According to HSE, NbLaSe$_4$ (P2/c) has a computed bandgap of 1.12 eV.
At the r2SCAN+D3(BJ) level, BiAs$_2$PS$_6$ (Pm) (remark: doubtful: two programs disagree under rVV10) shows a direction-averaged hole mass m$_h$ (harmonic mean) of 1.415 m0.
At the r2SCAN+SOC level, Al$_5$CuRh$_4$ (P-6m2) shows a V/N of 13.9 Å³ per atom.
At the LAK level, CuBiO4 (I-4) (remark: doubtful: it includes the strain energy of another functional's geometry) shows an enthalpy of formation of -0.57 eV per atom.
At the WC level, Zn$_3$CdSe$_3$Te (P3m1) shows an elastic constant C$_{11}$ of 80.62 GPa, an elastic constant C$_{12}$ of 48.02 GPa, an elastic constant C$_{13}$ of 41.59 GPa and an elastic constant C$_{33}$ of 108.7 GPa.
According to LDA, NbTaHfC$_3$ (Imm2) (-1.5% uniaxial strain along [100]) has a density of states within about 0.2 eV of the Fermi energy of 0.305 states/eV per atom.
At the GGA-PBEsol level, Cu$_3$GaLa$_2$O$_6$ (C2/m) (remark: doubtful: it relaxed to a cell whose proportions differ from the given one's by over 8%) shows a one-third of the trace of the high-frequency dielectric tensor of 5.501 and a zero-frequency electronic refractive index (directional average) of 2.345.
At the HSE level, RhSn (P63/mmc) shows a V/N of 18.8 Å³ per atom. Experimentally, RhSn (P213) has a volume of 16.92 Å³/atom (diffraction).
At the PET-OMat-S (machine-learned potential) level, wurtzite CdSe (P63mc) (at 8 GPa) shows a V/N of 26.2 Å³ per atom. In the lab, CdSe (P63mc) at ambient pressure shows a volume of 28.05 Å³/atom (diffraction).
At the PET-OMAD-S (machine-learned potential) level, SnCa$_3$Te$_4$ (I-42m) shows a V/N of 43.4 Å³ per atom.
At the rVV10 level, SnHf$_2$S$_4$TeSe (Cm) (+2.25% shear strain between [100] and [010]) shows a density of states within about 0.2 eV of the Fermi energy of 0.243 states/eV per atom and a σ$_{shear}$ of 0.220 GPa.
At the r²SCAN level, Ba$_8$SbAs$_3$ (Amm2) shows an enthalpy of formation of -1.06 eV per atom.
According to GGA-PBEsol, ScCuS$_2$ (I-42d) has a frequency of the lowest Γ-point optical mode (negative values denote imaginary frequencies) of 57.04 1/cm.
At the optB88-vdW level, Co$_6$Ti$_2$ZrSc$_3$ (Cmmm) shows a total magnetic moment per atom of 0.26 μB/atom.
At the PET-MAD-S 1.6+D3(BJ) (machine-learned potential) level, Al$_2$GaAs$_3$ (I-4m2) (at 1 GPa) shows a V/N of 22.2 Å³ per atom.
At the rVV10 level, PtZrHfTe$_4$S$_2$ (Cm) shows a density of states within about 0.4 eV of the Fermi energy of 0.377 states/eV per atom.
At the GGA-PBEsol level, AlB2-type HfB2 (P6/mmm) shows an enthalpy of formation of -1.08 eV per atom. In experiments on it, the formation enthalpy is -80 kcal/mol (298 K).
At the r2SCAN+rVV10 level, CuPdP (P4/nmm) shows a V/N of 13.5 Å³ per atom.
At the TPSS level, Sc3Sb2S (Immm) (on the lattice of Sc3As2S) shows a density of states within about 0.2 eV of the Fermi energy of 0.329 states/eV per atom.
According to GGA-PBEsol, Ta$_4$GeSi$_7$ (P4mm) has a V/N of 14.6 Å³ per atom.
According to HSE, Zn$_2$CaSSe$_2$ (I-4m2) has a V/N of 25.5 Å³ per atom.
At the GGA-PBEsol level, InLi$_2$RbBr$_5$Cl (P1) shows a V/N of 31.2 Å³ per atom.
According to r²SCAN, HgZn4STe4 (I-4) has a computed bandgap of 1.33 eV.
At the PET-OMat-S (machine-learned potential) level, AlZn$_2$SrSi (I4mm) shows a V/N of 20.3 Å³ per atom.
At the GGA-PBEsol level, In$_3$B$_2$As$_5$ (I-4m2) shows a bulk modulus B of 75 GPa.
At the GGA-PBEsol level, CdNaKTe$_2$ (I-4m2) shows a frequency of the lowest Γ-point optical mode (negative values denote imaginary frequencies) of 50.50 1/cm.
At the GGA-PBEsol level, Ga$_7$P$_2$As$_5$ (R3m) shows a V/N of 21.9 Å³ per atom.
At the optB88-vdW level, indium bismuthide (P4/nmm) (+2.25% shear strain between [100] and [001]) (remark: doubtful) shows a density of states within about 0.2 eV of the Fermi energy of 0.298 states/eV per atom.
At the SevenNet-0 (machine-learned potential) level, Pt$_5$Hf (Cmmm) shows an enthalpy of formation of -0.74 eV per atom.
At the GGA-PBEsol level, TaNbPt2Pd8 (C2/m) (+1.5% uniaxial strain along [100]) shows a frequency of the lowest Γ-point optical mode (negative values denote imaginary frequencies) of 67.80 1/cm.
According to revTPSS, Al$_3$Cu$_2$Ti$_3$ (P3m1) has a total magnetic moment per atom of 0.21 μB/atom.
According to r²SCAN, MoHf (Cmme) has a calculated density of 12.30 g/cm^3, an average nearest-neighbor distance ⟨d$_{NN}$⟩ of 2.687 Å, a unit cell dimension a of 3.250 Å, a lattice parameter b of 4.911 Å, a unit cell dimension c of 9.285 Å and a ⟨d⟩ from the Hf site to its 14 NNs of 3.162 Å.